First-principles data

GGA-PBEsol gives beta-silicon nitride (started as P63/m) a V/N of 11 Å³/atom. In experiments on it, the volume is 10.40 Å³/atom (295 K, diffraction).
GGA-PBE predicts that TaSbO5 (I4mm, no. 107) (at 20 GPa) has a V/N of 16 Å³/atom.
LDA gives GeAs2S2Te2 (Cm) (at 6 GPa) a V/N of 21 Å³/atom.
GFN1-xTB (tight binding) predicts that ordered Ga0.75Al0.25N (P3m1, no. 156) (+0.5% biaxial strain in the (10-10) plane) has a V/N of 13 Å³/atom.